Computed values

TM predicts that Mg2TiSiN4 in Pmc21, orthorhombic (remark: doubtful) has a direction-averaged hole mass m_h (harmonic mean) of 1.842 m_e. r2SCAN predicts that Hf2Ti2BiSb in I4mm has a volume of 20.7 Å3/atom. TASK predicts that C4Cl3CoO4Si in R3, rhombohedral has a theoretical E_g of 4.52 eV. BEEF-vdW predicts that Rb2K2HgP2 in R-3m, rhombohedral has an average electron effective mass of 0.28 m_e. HSEsol gives CuNi5Zn2 in I4/mmm, tetragonal a volume of 11.0 Å3/atom. PBEsol+DMFT gives cubic BaFeO3 in Pm-3m (-1.2% uniaxial strain along [111]) a theoretical E_g of 0.00 eV. HSE06 predicts that Ti2CoNiSi2 in R3m, rhombohedral (+3% biaxial strain in (0001), no Poisson relaxation) (remark: doubtful: the average over energy may be far from the value at the Fermi level itself, and can even change the other way) has an electronic DOS in a window of about ±0.2 eV centered on the Fermi energy of 0.551 states/eV per atom. PBEsol gives Mo2IrNiSi2 in F-43m, cubic a volume of 15.2 Å3/atom. r2SCAN predicts that Rb2HfClBr5 in I4mm, tetragonal (remark: doubtful) has a direction-averaged hole mass m_h (harmonic mean) of 1.157 m_e. r2SCAN predicts that Ga4P3As in I-42m, tetragonal (constrained to the Ga4P3Sb lattice) has a median energy of optical transitions of 4.477 eV. MACE-MPA-0 (machine-learned potential) gives AlB7P6As2 in P3m1, trigonal an E_form of -0.24 eV per atom. PBEsol+DMFT predicts that Ba2FeTaO6 in Fm-3m, cubic (P4/mmm site ordering, fraction of unlike pairs = 100%) (remark: not the ground state) has a maximum dynamically screened moment of a d shell in the paramagnetic state of 4.715 μB and an instantaneous d-shell moment (maximum over sites) of 4.742 μB. WC gives CaLaLiSSe2 in Cmcm, orthorhombic an E_form of -1.91 eV per atom. HSE06 predicts that IrO2 in P42/mnm has an electronic DOS in a window of about ±0.2 eV centered on the Fermi energy of 0.377 states/eV per atom. LDA predicts that InV4NiSe8 in F-43m, cubic has an electronic DOS in a window of about ±0.4 eV centered on the Fermi energy of 0.512 states/eV per atom, a degree of spin polarisation around E_F of -14.20 % and a largest on-site spin moment of 1.455 μB. M06-SX gives Rb2AgBr7 in I4/mmm a theoretical E_g of 1.60 eV. r2SCAN predicts that Zr2WTi2C5 in R-3m, rhombohedral (at 12 GPa) has a volume of 10.8 Å3/atom. PBEsol predicts that C15 ScAl2 in Fd-3m, cubic has a lowest optical-branch frequency at the BZ center (negative for an imaginary mode) of 159.6 1/cm. PBEsol+DMFT predicts that TaPt2Pd in Pmmn, orthorhombic has a maximum dynamically screened moment of a d shell in the paramagnetic state of 0.020 μB, an instantaneous d-shell moment (maximum over sites) of 0.787 μB and a quasiparticle mass renormalization of 1.011. PET-OMat-S (machine-learned potential) predicts that UNiSn5 in P4/mmm, tetragonal has a volume of 23.5 Å3/atom. HSEsol predicts that C6H3Cl3 in C2/c, monoclinic (at 4 GPa) has an average electron effective mass of 2.15 m_e. Experimentally, Ni3Se4 (C2/m) has a volume of 16.79 Å³/atom (diffraction). vdW-DF2 predicts that Ni3Se4 in R-3m has a volume of 20.1 Å3/atom. r2SCAN gives AlBSb2 in R3m, rhombohedral an electronic DOS in a window of about ±0.2 eV centered on the Fermi energy of 0.025 states/eV per atom. r²SCAN+rVV10 predicts that Sn2S3Se in P3m1, trigonal (ε_biax = +3% in the (0001) plane) has a direction-averaged hole mass m_h (harmonic mean) of 0.460 m_e. optPBE-vdW predicts that CoAlSn in Pnma, orthorhombic (remark: doubtful: it includes the strain energy of another functional's geometry) has an E_form of -0.20 eV per atom. vdW-DF-cx gives PbSi5 in Fmm2, orthorhombic an electronic DOS in a window of about ±0.4 eV centered on the Fermi energy of 0.124 states/eV per atom. LDA predicts that URuSb2 in P4/nmm has a volume of 20.6 Å3/atom. HSE06 gives CuSnSb2 in I-42d (at 4.5 GPa) a theoretical E_g of 0.00 eV. PBEsol predicts that Rb2CaMn2Te4 in C2/m, monoclinic has an E_form of -0.80 eV per atom. HSE06 predicts that AuIn5S4Se4 in P-42m, tetragonal has a theoretical lowest direct bandgap of 1.242 eV. HSE06 gives C18H4I4N4S4 in P-1, triclinic a theoretical lowest direct bandgap of 2.228 eV. SevenNet-l3i5 (machine-learned potential) gives Cu2SnTe3 in Imm2 (+1.5% biaxial strain in the (010) plane, other dimensions held) a strain energy of 4.070 meV per atom and an average in-plane stress (tensile positive) of 1.435 GPa.